Simulation summary

When orthorhombic CsAgCl₂ is calculated with DFT-PBE, the volume is 31.5 Å³/atom. Experiment gives it a volume of 29.84 Å³/atom (diffraction).
When intermetallic NiCu₈Al₃ in I-4m2 is calculated with DFT-PBE, the volume is 12.5 Å³/atom.
When intermetallic Mo₂RuCuAl₈ in Pmm2 is calculated with DFT-PBEsol, the volume is 17.6 Å³/atom.
When CsRbTl2Cl6 in F-43m is calculated with DFT (r2SCAN), the volume is 34.5 Å³/atom.
We ran MS2 on LiPdGa2 in Fm-3m and found that its volume is 14.1 Å³/atom. In experiments on LiPdGa2 (Fm-3m), the volume is 13.87 Å³/atom (diffraction).
We ran Stillinger-Weber (force field) on CdZn2Te3 in P63mc and found that its volume is 30.1 Å³/atom.
We ran PBE+D3 on the cadmium zinc telluride CdZnTe₂ in P3m1 and found that its volume is 31.9 Å³/atom.
We ran EAM (force field) on intermetallic Ti₄Co₅Ni in P4/mmm (remark: doubtful: it relaxed to a cell whose proportions differ from the given one's by over 8%) and found that its volume is 13.5 Å³/atom.